Calculated properties

With r²SCAN+U, we obtain for Li2NiO2F (Immm) a heat of formation of -2.0 eV/atom.
With PBE, we obtain for Li2HfN2 (P-3m1) a heat of formation of -1.2 eV/atom.
With r²SCANh, we obtain for WBO4 (I4_1/amd) a heat of formation of -2.3 eV/atom.
As measured, CNI (R3m) has a formation enthalpy of 166.1 kJ/mol (298.15 K). With rev-vdW-DF2, we obtain for CNI (R3m) a heat of formation of 0.6 eV/atom.
Calculations on LiPbCl3 (Pnma) with r²SCAN+rVV10 yield a heat of formation of -1.7 eV/atom.
Experiment gives Au2Pb (Fd-3m) a formation enthalpy of -9.29 kJ/mol (at 298 K, by solution calorimetry in liquid lead). With r²SCAN, we obtain for Au2Pb (Fd-3m) a heat of formation of -0.1 eV/atom.
With r²SCAN, we obtain for Ni3Bi2S2 (Pmma) a heat of formation of -0.3 eV/atom.
With r²SCAN+rVV10, we obtain for CsSb (P21/c) a heat of formation of -0.6 eV/atom.
Calculations on Ni4O5 (I4/m) with r²SCAN+U yield a heat of formation of -1.0 eV/atom.
With r²SCAN, we obtain for skutterudite IrP3 (Im-3) a heat of formation of -0.7 eV/atom.
With r²SCAN, we obtain for Cs2ThF6 (P-3) a heat of formation of -3.8 eV/atom.
Calculations on LiLaP2 (P21/m) with r²SCAN yield a heat of formation of -1.2 eV/atom.
Experiment gives Na4SiO4 (monoclinic) a formation enthalpy of -2101.2 kJ/mol (298 K). Calculations on tetrasodium orthosilicate (P-42_1c) with PBE yield a heat of formation of -2.0 eV/atom.
With PBE, we obtain for sodium hexafluoroniobate (Fm-3m) a heat of formation of -3.1 eV/atom.
With r²SCAN+rVV10, we obtain for ordered KI0.5Br0.5 (Fm-3m) a heat of formation of -1.8 eV/atom.
Calculations on Sc2CI2 (Ibam) with r²SCAN+rVV10 yield a heat of formation of -1.0 eV/atom.